Volume: theory against experiment

C6H8NO3P (P21): calculated: r2SCAN+rVV10 9.4 Å³/atom | measured: 9.73 Å³/atom (200 K, diffraction)
C8H6F3N5O2 (P-1): calculated: r2SCAN+rVV10 10.08 Å³/atom | measured: 11.22 Å³/atom (298 K, diffraction)
trigonal Fe3B7O13Cl boracite: calculated: r2SCAN+U 9.45 Å³/atom | measured: 9.41 Å³/atom (diffraction)
(C4N2S6F4)(AsF6)2 (P-1): calculated: r2SCAN+rVV10 13.75 Å³/atom | measured: 14.55 Å³/atom (173 K, diffraction)
C5H9N3O (P21/c): calculated: r2SCAN+rVV10 7.93 Å³/atom | measured: 8.61 Å³/atom (294 K, diffraction)
C6H5FN2O4 (Pc): calculated: r2SCAN+rVV10 10.73 Å³/atom | measured: 10.93 Å³/atom (298 K, diffraction)
KAuBr4 (P21/c): calculated: r2SCAN+rVV10 31.25 Å³/atom | measured: 31.79 Å³/atom (293 K, diffraction)
Na2Ba2UO2S4 (P-1): calculated: HSE 23.47 Å³/atom; r2SCAN+D3(BJ) 22.94 Å³/atom; r2SCAN+rVV10 22.97 Å³/atom; r²SCAN 23.42 Å³/atom; PET-MAD-S 1.6 (machine-learned potential) 23.4 Å³/atom | measured: 22.92 Å³/atom (100 K, diffraction)